First-principles data

LAK run on titanium(II) sulfide (space group P-6m2) (remark: doubtful) finished: density of states within about 0.2 eV of the Fermi energy = 0.152 states/eV per atom
PBEsol run on SnGaCuAg5 (space group Pmm2), at 7.5 GPa finished: density of states within about 0.2 eV of the Fermi energy = 0.268 states/eV per atom
PBE run on CrVP8 (space group C2) finished: density of states within about 0.2 eV of the Fermi energy = 0.307 states/eV per atom
PBEsol run on calcite-type ferric borate, +0.8% uniaxial strain along [0001] (remark: not the ground state) finished: density of states within about 0.2 eV of the Fermi energy = 0.741 states/eV per atom, spin polarization P close to the Fermi level = -41.01 %, maximum spin magnetic moment on a single atom = 3.871 μB, strain-induced change in total energy = 0.182 meV per atom, tension-positive uniaxial stress = 1.327 GPa; vs experiment: unstrained FeBO3 (R-3c): ordered moment 4.7 μB (for Fe, at 77 K)
SCAN run on Ta2VC3 (space group Immm) finished: density of states within about 0.2 eV of the Fermi energy = 0.397 states/eV per atom
PBEsol run on Ga2FeTe4 (space group P-42m) (remark: not the ground state) finished: density of states within about 0.2 eV of the Fermi energy = 0.452 states/eV per atom, spin polarization P close to the Fermi level = -60.37 %, maximum spin magnetic moment on a single atom = 2.991 μB
WC run on CoPt (space group Pm-3m) finished: density of states within about 0.2 eV of the Fermi energy = 1.693 states/eV per atom, Fermi-surface average of v_F = 2.394 10⁵ m/s, spin polarization P close to the Fermi level = -81.66 %, maximum spin magnetic moment on a single atom = 1.859 μB; vs experiment: CoPt (CuAuI type, P4/mmm): ordered moment 1.6 μB (for Co, atomically ordered)
PBE run on Pd3Bi2AlI2 (space group I-4m2) finished: density of states within about 0.2 eV of the Fermi energy = 0.379 states/eV per atom
LDA run on epsilon-tantalum mononitride (space group P-62m), -3% biaxial strain in the (0001) plane finished: density of states within about 0.2 eV of the Fermi energy = 0.090 states/eV per atom, strain-induced change in total energy = 46.86 meV per atom, avg. in-plane stress (+ = tension) = -23.47 GPa
LDA run on B2 IrAl (space group Pm-3m), at 4 GPa (remark: doubtful) finished: density of states within about 0.2 eV of the Fermi energy = 0.250 states/eV per atom
PBE run on PbGeSe3 (space group R3m) finished: density of states within about 0.2 eV of the Fermi energy = 0.446 states/eV per atom
PBE run on Ni2Pd3Co (space group Amm2), +3% biaxial strain in the (001) plane, other dimensions held finished: density of states within about 0.2 eV of the Fermi energy = 1.626 states/eV per atom, spin polarization P close to the Fermi level = -81.11 %, maximum spin magnetic moment on a single atom = 2.072 μB, strain-induced change in total energy = 27.17 meV per atom, avg. in-plane stress (+ = tension) = 10.14 GPa
GFN1-xTB (tight binding) run on Si3C (space group R3m), -3% uniaxial strain along [1-100] finished: density of states within about 0.2 eV of the Fermi energy = 0.138 states/eV per atom, strain-induced change in total energy = 7.566 meV per atom, tension-positive uniaxial stress = -4.770 GPa
LDA run on PbSiGe2 (space group Pmm2), +4.5% shear strain between [100] and [001] finished: density of states within about 0.2 eV of the Fermi energy = 0.057 states/eV per atom, strain-induced change in total energy = 7.731 meV per atom, shearing stress (τ) = 2.210 GPa
LDA run on dyscrasite (Ag3Sb) (space group Pmm2) finished: density of states within about 0.2 eV of the Fermi energy = 0.302 states/eV per atom, Fermi-surface average of v_F = 9.227 10⁵ m/s
LDA run on FeS, sheet, +1.5% uniaxial strain in its plane, at right angles to a shortest lattice vector finished: density of states within about 0.2 eV of the Fermi energy = 0.480 states/eV per atom, strain-induced change in total energy = 0.704 meV per atom, uniaxial stress (tension positive) = 0.639 N/m